First-principles data

r2SCAN predicts that strontium sulphate [P2₁/c, monoclinic] has a V/N of 13.3 Å^3/atom. Experimentally, SrSO4 (Pnma) has a volume of 12.83 Å³/atom (diffraction). r2SCAN+rVV10 gives Ge₄InKS₄Se₆ [C2, monoclinic] a density of 3.19 g/cm³, a signed distance to the hull of all other phases (positive above) of 37 meV atom⁻¹ and a crystal binding energy relative to isolated atoms of 3.51 eV atom⁻¹. r2SCAN predicts that HfNiPd₂ [P6₃/mmc, hexagonal] has a V/N of 14.8 Å^3/atom. r2SCAN gives the (114) face of Co₄CrFe₂Pt₉ [P4/mmm, tetragonal] a work function Φ of 5.05 eV. r2SCAN predicts that CuNiTe₂ [P-3m1, trigonal] has a V/N of 19.4 Å^3/atom. r2SCAN predicts that GeSi2 [Cmcm] has a shear modulus G of 64 GPa and a Young's modulus of 155 GPa. r2SCAN gives the neutral V_Pt defect in Cd₇Pt₃ [Imm2, orthorhombic] (platinum-rich environment) a formation enthalpy of 0.26 eV. r2SCAN predicts that the (211) face of B₂Ta₃ [P4/mbm, tetragonal] has a work function Φ of 4.06 eV.